Computed values

V2OH2F2 (space group C2/c), +3.6% shear strain between [010] and [001] by r2SCAN+rVV10 (remark: doubtful) => m_e* 4.58 m_0
SrMnBi2 (space group I-4m2), at 6 GPa by HSE06 => net magnetization 0.00 μB per atom
orthorhombic La3LuBiSb3 (space group No. 38), +1.5% biaxial strain in the (001) plane by BEEF-vdW => N(E) within ~0.2 eV of E_F 0.118 states/eV per atom
monoclinic Hf3ZrPd4Ge4 (space group No. 6), +1% biaxial strain in the (001) plane by optB88-vdW => energy relative to the unstrained structure 2.577 meV atom⁻¹, average in-plane stress (tensile positive) 2.359 GPa
monoclinic Co4NiPt4Cu (space group No. 8) by HSE06 => calculated E_g 0.00 eV
tetragonal La5Cd2Sn (space group No. 140), -3.6% biaxial strain in the (001) plane, other dimensions held by r2SCAN+D3(BJ)-ATM+SOC => N(E) within ~0.4 eV of E_F 1.143 states/eV per atom
tetragonal TaW4V4 (space group No. 139) by SevenNet-0 (machine-learned potential) => elastic stiffness coefficient c44 24.24 GPa, ν (Hill average) 0.442, longitudinal wave speed c_L in a polycrystal 4.548 km s⁻¹, S-wave velocity of the polycrystalline material 1.469 km s⁻¹, θ_D from elastic constants 201.1 K
triclinic Zr10NbW (space group No. 2) by PBEsol => θ_D from elastic constants 245.3 K
rhombohedral Lu2CCl2 (space group No. 166), at 1 GPa by r2SCAN+D3(BJ) => m_e* 0.49 m_0
Ag8Pb (space group I4/mmm) by PET-MAD-S 1.6 (machine-learned potential) => elastic stiffness coefficient c44 29.61 GPa, ν (Hill average) 0.378, longitudinal wave speed c_L in a polycrystal 3.116 km s⁻¹, S-wave velocity of the polycrystalline material 1.381 km s⁻¹, θ_D from elastic constants 175.2 K
rhombohedral LaPdCuZn (space group No. 160), -1.5% biaxial strain in the (0001) plane by HSE06 => atomic volume 20.1 Å³/atom
orthorhombic NbGeO4 (space group No. 65), +1% biaxial strain in the (001) plane by r2SCAN => lattice parameter a 6.612 Å, cell parameter along the b axis 6.722 Å, lattice parameter c 2.886 Å, mass per unit volume 5.944 g/cm^3, mean NN distance 1.926 Å, shortest bond length from Nb to its first coordination sphere 2.038 Å
TeO2 (space group C2/c), +3% shear strain between [100] and [010] by mBEEF => m_e* 0.50 m_0
marcasite-type cobalt dinitride by HSE12 => net magnetization 0.16 μB per atom
tetragonal Ca2Cu2ZnO2S2 (space group No. 139), -1.5% biaxial strain in the (100) plane by PBEsol => m_e* 0.23 m_0
tetragonal CaAg6Ga2 (space group No. 123) by MACE-MPA-0 (machine-learned potential) (remark: doubtful: it relaxed to a cell whose proportions differ from the given one's by over 8%) => lowest zone-centre optic mode frequency (negative when imaginary) 54.20 1/cm
triclinic C24H20ClNO2S2 (space group No. 2) by mTASK (remark: doubtful) => m_e* 5.81 m_0
MgHg2Zn3Se6 (space group Pmm2) by vdW-DF-cx => m_e* 0.07 m_0
rhombohedral Fe3Co2Al3 (space group No. 160), at 9 GPa by r2SCAN (remark: doubtful) => N(E) within ~0.2 eV of E_F 0.517 states/eV per atom, near-E_F spin polarization -5.24 %, maximum spin magnetic moment on a single atom 2.683 Bohr magnetons
CdGa4P4Se (space group Cm) by SevenNet-0 (machine-learned potential) (remark: without LO-TO splitting) => highest optical phonon frequency at Γ 326 1/cm
tetragonal Sc2HfIn (space group No. 123) by PET-OMat-S (machine-learned potential) => formation enthalpy -0.23 eV atom⁻¹
cubic perovskite AlBiO3 by r2SCAN => mass per unit volume 8.890 g/cm^3, mean NN distance 2.034 Å, lattice parameter a 3.757 Å, ⟨d_NN⟩ (Al site, 6-fold coordination) 1.879 Å [measured: AlBiO3 (perovskite, R3c): density = 8.201 g/cm³ (from unit-cell volume)]
hexagonal TiIrGe (space group No. 187) by LDA => N(E) within ~0.2 eV of E_F 0.616 states/eV per atom, average Fermi velocity 4.561 10⁵ m/s, G_H 85.23 GPa, Hill-averaged Young's modulus 226.7 GPa, relative energy vs. the Pnma polymorph -6.82 meV atom⁻¹, ν (Hill average) 0.330
monoclinic AuBi2F8 (space group No. 12) by PBEsol => mass per unit volume 8.181 g/cm^3, mean NN distance 2.290 Å, lattice parameter a 15.20 Å, cell parameter along the b axis 3.583 Å, lattice parameter c 5.955 Å, conventional-cell β 106.3 deg
tetragonal UCo2Ge2 (space group No. 123) by r2SCAN (remark: doubtful) => calculated E_g 0.00 eV [measured: UCo2Ge2 (HT modification, P4/nmm): band gap = 0 eV (a metal, no gap)]
tetragonal BaCaMnO4 (space group No. 107), +0.5% uniaxial strain along [001] by r2SCANh => maximum spin magnetic moment on a single atom 2.644 Bohr magnetons
hexagonal ZrSeTe (space group No. 186) by TM => calculated E_g 0.00 eV
trigonal W3Si5C8 (space group No. 156) by SevenNet-l3i5 (machine-learned potential) => lowest zone-centre optic mode frequency (negative when imaginary) 37.36 1/cm
FePt3Ni12 (space group P4/mmm) by r2SCAN => net magnetization 0.81 μB per atom
Ni (space group Fm-3m) by MEAM (force field) => atomic volume 10.9 Å³/atom [measured: volume = 10.94 Å³/atom (293 K, diffraction)]
DyPdAl2 (space group Cmcm) by PBEsol => formation enthalpy -0.79 eV atom⁻¹
In2O2Te (space group I4/mmm) by r2SCAN => formation enthalpy -1.07 eV atom⁻¹